{"formula": "MgHf4InC2", "sg": "No. 187", "xc": "DFT (r2SCAN)", "resistivity at 300 K [μΩ cm]": 18}
{"formula": "TiPd2", "sg": "No. 71", "xc": "DFT (PBEsol)", "resistivity at 300 K [μΩ cm]": 14}
{"formula": "Mo2RuNi", "sg": "No. 123", "xc": "DFT (r2SCAN)", "resistivity at 300 K [μΩ cm]": 13}
{"formula": "ZrTaAl", "sg": "No. 74", "xc": "DFT (PBEsol)", "resistivity at 300 K [μΩ cm]": 56}
{"formula": "Ti4AuInC2", "sg": "No. 187", "xc": "DFT (PBEsol)", "resistivity at 300 K [μΩ cm]": 51}
{"formula": "Ta2WNb2", "sg": "I4mm", "xc": "DFT (PBEsol)", "resistivity at 300 K [μΩ cm]": 13}
{"formula": "La2PTe", "sg": "No. 166", "xc": "DFT (r2SCAN)", "resistivity at 300 K [μΩ cm]": 32}
{"formula": "HfCuGa5", "sg": "P4/mmm", "xc": "DFT (r2SCAN)", "resistivity at 300 K [μΩ cm]": 27}
{"formula": "Pt3Te2", "sg": "No. 155", "xc": "DFT (PBEsol)", "resistivity at 300 K [μΩ cm]": 21}
{"formula": "Ta2WTiC4", "sg": "No. 38", "xc": "DFT (PBEsol)", "resistivity at 300 K [μΩ cm]": 91}
{"formula": "Y2PdSn3", "sg": "No. 8", "xc": "DFT (r2SCAN)", "resistivity at 300 K [μΩ cm]": 97}
{"formula": "TiNi2Al", "sg": "No. 194", "xc": "DFT (r2SCAN)", "resistivity at 300 K [μΩ cm]": 26}
{"formula": "HfTiCu", "sg": "No. 123", "xc": "DFT (r2SCAN)", "resistivity at 300 K [μΩ cm]": 44}
{"formula": "VAl", "sg": "No. 8", "xc": "DFT (r2SCAN)", "resistivity at 300 K [μΩ cm]": 113}
{"formula": "HfNb3CN3", "sg": "No. 156", "xc": "DFT (PBEsol)", "resistivity at 300 K [μΩ cm]": 38}
{"formula": "Sc2GeTe", "sg": "No. 160", "xc": "DFT (r2SCAN)", "remark": "doubtful", "resistivity at 300 K [μΩ cm]": 42}
{"formula": "CaYCuGa", "sg": "No. 216", "xc": "DFT (r2SCAN)", "remark": "doubtful", "resistivity at 300 K [μΩ cm]": 48}
{"formula": "Sc2ZnAl3", "sg": "No. 194", "xc": "DFT (PBEsol)", "resistivity at 300 K [μΩ cm]": 32}
{"formula": "LaHfC", "sg": "No. 59", "xc": "DFT (PBEsol)", "resistivity at 300 K [μΩ cm]": 49}
{"formula": "ZrNbB4", "sg": "No. 47", "case": "m/n superlattice, m = 1, n = 1", "xc": "DFT (PBEsol)", "resistivity at 300 K [μΩ cm]": 8}
{"formula": "AlCu", "sg": "No. 8", "xc": "DFT (r2SCAN)", "resistivity at 300 K [μΩ cm]": 8, "expt.": "AlCu (C2/m): resistivity = 8.7 μΩ cm (295 K)"}
{"formula": "V3ZnCu", "sg": "No. 107", "xc": "DFT (r2SCAN)", "resistivity at 300 K [μΩ cm]": 50}
{"formula": "HfZrMoCu", "sg": "No. 216", "case": "at the lattice parameters of HfZrMoIr", "xc": "DFT (PBEsol)", "resistivity at 300 K [μΩ cm]": 18}
{"formula": "ordered Ba0.5Sr0.5Cu", "sg": "No. 123", "case": "at the lattice parameters of BaSrZn2", "xc": "DFT (r2SCAN)", "resistivity at 300 K [μΩ cm]": 56}
{"formula": "Be5Ti", "sg": "No. 191", "case": "at the lattice parameters of Be5Hf", "xc": "DFT (PBEsol)", "resistivity at 300 K [μΩ cm]": 30}
{"formula": "WCu4Al3", "sg": "No. 123", "xc": "DFT (PBEsol)", "resistivity at 300 K [μΩ cm]": 17}
{"formula": "MoCuNi2", "sg": "I-4m2", "xc": "DFT (PBEsol)", "resistivity at 300 K [μΩ cm]": 36}
{"formula": "VP", "sg": "No. 187", "xc": "DFT (PBEsol)", "resistivity at 300 K [μΩ cm]": 23}
{"formula": "Y2Pt3RhAl2", "sg": "P3m1", "xc": "DFT (r2SCAN)", "resistivity at 300 K [μΩ cm]": 21}
{"formula": "CaNiCu", "sg": "No. 74", "xc": "DFT (r2SCAN)", "resistivity at 300 K [μΩ cm]": 15}
{"formula": "Ca2CuGa", "sg": "Fm-3m", "xc": "DFT (PBEsol)", "resistivity at 300 K [μΩ cm]": 24}
{"formula": "AgInSn", "sg": "P42/mmc", "xc": "DFT (PBEsol)", "resistivity at 300 K [μΩ cm]": 12}